Computed values

According to DFT (LDA), the (11-20) surface of GaAlPSb (R3m) (4.1 Å film) has a surface energy σ of 0.57 J/m2.
According to DFT (r2SCAN), the (10-10) surface of intermetallic TaW2 (P-3m1) (15.8 Å film) has a WF of 4.17 eV.
According to PBE+D3(BJ), the vanadium tin selenide VSnSe4 (P2/m) has a mean atomic volume of 22.4 Å^3/atom.
Measurements on Y2O3 (Ia-3) find a formation enthalpy of -1905.3 kJ/mol (298 K). At the DFT (LDA) level, A-type Y2O3 (P-3m1) shows a ΔH_f of -3.91 eV per atom.
According to PET-MAD-S 1.6 (machine-learned potential), neutral Ga_P in calcium gallium phosphide CaGa2P2 (P6_3/mmc) (30-atom cell, from the pure elements) has a defect formation energy of 2.21 eV.
At the DFT (PBEsol) level, Sn_Al in intermetallic PtCuAl4 (I422) (1 in 16) shows a density of electronic states g(E) within roughly 0.4 eV on either side of the Fermi level of 0.356 states/eV per atom.
Experiment gives LiTaO3 (R3c) a volume of 10.57 Å³/atom (293 K, diffraction). At the MACE-MPA-0+D3(BJ) (machine-learned potential) level, ferroelectric LiTaO3 shows a mean atomic volume of 10.6 Å^3/atom.
At the DFT (PBEsol) level, the (1 0 0) surface of lanthanum copper silicide LaCu2Si2 (I4/mmm) (6.2 Å film) shows a surface energy σ of 1.65 J/m2.
According to PBE+D3(BJ), I_S (next to 3 Pt) in tin platinum sulfide SnPtS4 (P-3m1) (1 in 16) has a substitution energy E_sub of 0.91 eV.
At the MACE-MPA-0 (machine-learned potential) level, intermetallic Cu5Al (P2/m) shows a bulk elastic modulus of 128 GPa.
At the MACE-MPA-0 (machine-learned potential) level, Al2NP (R3m) shows an arithmetic mean of the Voigt and Reuss shear moduli of 53.11 GPa, an E_VRH of 137.8 GPa, an elastic stiffness c11 of 174.6 GPa, an elastic stiffness c12 of 76.64 GPa, an elastic stiffness c13 of 67.12 GPa and an elastic stiffness c33 of 262.1 GPa.
At the SevenNet-0 (machine-learned potential) level, the (11-20) surface of ordered Mg0.75Zn0.25O (R-3m) (7.5 Å film) shows a surface energy σ of 2.00 J/m2.
At the DFT (PBEsol) level, neutral Vac_Al (site 4 of 8) in intermetallic Ti3TaAl8 (Imm2) (24-atom cell, from the pure elements) shows a defect formation energy of 2.37 eV.
According to PBE+D3(BJ), Sb_Sn (site 1 of 2) in SnGeSiN4 (Pm) (1 in 4) (remark: doubtful: it includes the strain energy of another functional's geometry) has a substitution energy E_sub of 1.60 eV.
According to PBE0, neutral P_Sb in ordered InSb0.5As0.25P0.25 (P-42m) (32-atom cell) has a calculated width of the largest electronic gap close to E_F of 0.977 eV and a calculated energy separation between the highest filled and lowest empty states of 0.977 eV.
According to DFT (PBEsol), Gd_La in lanthanum cobalt germanide LaCo2Ge2 (I4/mmm) (1 in 5) has a density of electronic states g(E) within roughly 0.4 eV on either side of the Fermi level of 0.864 states/eV per atom, a spin polarization P close to the Fermi level of -1.15 %, a total magnetic moment per cell of 7.204 μ_B and a highest spin magnetic moment among all atomic sites of 6.805 μ_B.
According to DFT (PBE), a neutral Sn vacancy in PbAl2SnO6 (R3) (40-atom cell) has a mean radial displacement of the defect's first coordination shell (positive outward) of 0.209 Å and a maximum change in position of a host atom of 0.385 Å.
According to WC, Pb_Ga (site 3 of 5) in Ga5AlAs4Sb2 (P1) (1 in 10) (remark: doubtful: it includes the strain energy of another functional's geometry) has a substitution energy E_sub of 1.46 eV.
At the optB88-vdW level, the (0 0 1) surface of chromium manganese aluminum antimonide CrMnAlSb (P2_1) (5.0 Å film) (remark: doubtful: it includes the strain energy of another functional's geometry) shows a surface energy σ of 0.95 J/m2.
At the LAK level, neutral Vac_La in LaNi2B2C (I4/mmm) (30-atom cell) shows a density of electronic states g(E) within roughly 0.4 eV on either side of the Fermi level of 0.290 states/eV per atom.
According to HSE06@PBE, the (1 1 0) surface of schiavinatoite (BNbO4) (8.8 Å film) has a conduction band minimum below the vacuum level of 4.33 eV.
In experiments on CuO (C2/c), the work function is 5.34 eV (photoemission). At the DFT (PBEsol) level, the (1 0 1) surface of copper oxide CuO (P4_2/mmc) (10.1 Å film) shows a WF of 5.43 eV.
According to DFT (PBEsol), the (11-20) surface of lithium copper aluminum arsenide Li2CuAlAs2 (R3m) (8.3 Å film) has a mean NN distance of 2.438 Å, a vertical distance between the film's topmost and bottommost nuclei of 6.899 Å and a shortest nearest-neighbor distance of 2.364 Å.
At the PW91 level, the (1 1 0) surface of B2 AgCd (14.1 Å film) (remark: doubtful) shows a density of electronic states g(E) within roughly 0.2 eV on either side of the Fermi level of 0.291 states/eV per atom.
At the HSE06@PBE level, the (11-20) surface of ordered Mg0.5Zn0.5Te (P3m1) (8.8 Å film) shows a calculated bandgap energy of 3.07 eV.
According to DFT (PBEsol), ordered PbHf0.5Ti0.5O3 (I4/m) (remark: doubtful) has a harmonic mean of the directional hole effective masses of 0.665 m0.
Measurements on La2SO6 (C2/c) find a band gap of 5.3 eV (monoclinic). According to DFT (LDA), La2SO6 (C2/c) has a calculated bandgap energy of 5.22 eV.
According to DFT (PBEsol), a neutral Zr vacancy in HfZrN2 (P4/mmm) (under +1% of biaxial strain in the (001) plane, 32-atom cell) has a density of electronic states g(E) within roughly 0.4 eV on either side of the Fermi level of 0.310 states/eV per atom.
At the DFT (PBE) level, the (100) surface of PdPtSn8 (C222) (12.9 Å film) shows a calculated bandgap energy of 0.00 eV.
According to DFT (PBE), the (110) surface of NiAg2Al3 (P4/mmm) (8.4 Å film) has a density of electronic states g(E) within roughly 0.2 eV on either side of the Fermi level of 0.357 states/eV per atom.
At the DFT (PBEsol) level, a neutral Te vacancy (site 4 of 4) in SnGe4STe4 (Cm) (30-atom cell, from the pure elements) (remark: doubtful: it includes the strain energy of another functional's geometry) shows a defect formation energy of 2.54 eV.
According to DFT (r2SCAN), Al4NAs2Sb (Pmm2) has a lattice constant a of 3.871 Å, a b-axis lattice constant of 3.895 Å and a cell length c of 10.70 Å.